{"compound": "Fe(SCN)2", "space_group": "C2/m", "method": "r²SCAN+rVV10", "volume [Å³/atom]": 16.4, "observed": "volume 16.92 Å³/atom (10 K, diffraction)"}